Task: estimate the HSE06+D3 result for Cd1 Se2 Zn1 [P-4m2].
Answer: formation energy from the elements -0.75 eV/atom

Q: What does r2SCAN meta-GGA give for Ca4 Si1 Te2 [Pnma]?
A: The compression modulus is 34 GPa.

Task: estimate the r2SCAN meta-GGA result for α-Gd2S3.
Answer: maximum on-site magnetic moment 6.98 μB, magnetisation μ0M 0.00 T and energy by which FM order is favored over the best competing order -4 meV per magnetic atom

Q: What does HSE06 hybrid DFT give for Gd7 Hf1 O32 Si1 V7 [Fmm2]?
A: The average volume per atom is 13.3 Å³/atom.

Q: What does HSE06 hybrid DFT give for InAs2O6 [Cc]?
A: The theoretical direct band gap is 3.87 eV, the theoretical E_gap with SO coupling is 3.81 eV, the density is 4.67 g/cm³ and the energy relative to competing phases is 70 meV atom⁻¹.

Q: What does r2SCAN+rVV10 give for (H3O)8Sn3(XeCl4)Cl20·32H2O [P-1] (non-spin-polarized)?
A: The formation energy from the elements is -1.03 eV/atom.

Q: What does r2SCAN+U ΔSCF, scaled to measurement give for Gd2LuYSi2O10 [P-1] (site: Gd1)?
A: The Ce³⁺ 4f→5d_1 excitation energy is 3.46 eV and the 5d-to-4f radiative transition energy of trivalent cerium is 2.77 eV.

Q: What does r2SCAN+rVV10 give for a (101)-oriented Be2 Gd1 Hg16 Li1 Se20 surface [P-4]?
A: The surface energy γ is 0.37 J/m^2.

Task: estimate the r2SCAN+rVV10 result for Ba4 C2 N5 [C2/m].
Answer: energy of exfoliation 55.9 meV/Å² and exfoliation energy without dispersion correction 49.1 meV/Å²

Task: estimate the r2SCAN meta-GGA result for ZnS [Pa-3].
Answer: formation energy from the elements -0.83 eV/atom
Measurements on ZnS (F-43m) find a formation enthalpy of -206.1 kJ/mol.

Q: What does r2SCAN meta-GGA give for a (001)-oriented Ga3 Ni2 Rh2 Sn2 surface [P4/nmm] (non-spin-polarized)?
A: The surface energy γ is 0.34 J/m^2.

Task: estimate the r2SCAN meta-GGA result for Ba2 Pd3 Th1 [Immm].
Answer: net magnetization 0.00 Bohr magnetons per atom

Task: estimate the r2SCAN+rVV10 result for As3 Na1 Ru3 Sr1 [P4/nmm].
Answer: compression modulus 80 GPa

Q: What does r2SCAN+rVV10 give for As4 Be1 Mg1 Sn2 [I-4]?
A: The formation energy from the elements is -0.30 eV/atom.

Task: estimate the DD-r2SCANH with spin-orbit coupling result for C2 Li2 Si1 Zn1 [I-42d].
Answer: smallest vertical gap relative to the band gap Eg, both from DD-r2SCANH 0.00 eV

Task: estimate the r2SCAN meta-GGA result for Hf3AsN3 [C2/m].
Answer: formation energy from the elements -1.70 eV/atom

Task: estimate the HSE06 hybrid DFT result for Al2 Cd2 F12 Li1 Na1 [P312].
Answer: theoretical direct band gap 7.53 eV

Task: estimate the DFT (PBEsol) result for a (11-20)-oriented Al1 Cu1 Li1 surface [P3m1].
Answer: surface energy γ 1.17 J/m^2

Task: estimate the r2SCAN meta-GGA result for a (201)-oriented B2 Mg1 Si1 surface [P42/mmc].
Answer: surface energy γ 1.16 J/m^2

Q: What does r2SCAN meta-GGA give for a (023)-oriented B1 O1 Ti3 surface [Cmcm]?
A: The surface energy γ is 2.22 J/m^2.

Q: What does r2SCAN meta-GGA give for Ni15 Ta4 W1 [I4/m]?
A: The compression modulus is 250 GPa.

Task: estimate the r2SCAN meta-GGA result for C5 Hf2 Mo1 Zr2 [C2/m].
Answer: compression modulus 258 GPa

Task: estimate the HSE06 hybrid DFT result for Ca1 I3 Mg2 Sb1 [P-3m1].
Answer: theoretical band gap 1.73 eV

Task: estimate the RPA, on RPBE's structures result for a (001)-oriented Ga1 Mg4 Nb1 Rh4 surface [Amm2].
Answer: CO adsorption energy E_ads calculated within the random-phase approximation (RPA) -0.29 eV

Q: What does r2SCAN meta-GGA give for the hydrogen interstitial (H_i) in half-Heusler LiMgSb?
A: The interstitial hydrogen binding energy is -1.67 eV, the volume occupied by a single inserted H atom is 3.3 Å3 and the difference in total cell magnetic moment (with minus without one interstitial H atom) is 0.96 μB.

Q: What does r2SCAN meta-GGA give for Cd1 O6 Pb1 Te1 [P321]?
A: The formation energy from the elements is -1.16 eV/atom.

Q: What does HSE06 hybrid DFT give for Ca2 O9 Sr7 [P2/m]?
A: The theoretical band gap is 4.85 eV.

Q: What does r2SCAN meta-GGA give for a (110)-oriented C3 Ta1 Ti2 surface [P4/nmm] (slab: large)?
A: The H adsorption energy (r2SCAN) is -0.36 eV.

Q: What does r2SCAN meta-GGA give for Sm2GeSi [Amm2] (remark: 4f moments left out)?
A: The net magnetization is 0.00 Bohr magnetons per atom.

Task: estimate the r2SCAN meta-GGA result for the (331) surface of Ag4Au9 [Fm-3m].
Answer: workfunction 4.74 eV

Task: estimate the HSE06 hybrid DFT result for SrMg2As2 [P-3m1].
Answer: theoretical direct band gap 2.38 eV and theoretical E_gap with SO coupling 1.85 eV

Task: estimate the r2SCAN+rVV10 result for Ba3BiO5 [C2].
Answer: net magnetization 0.00 Bohr magnetons per atom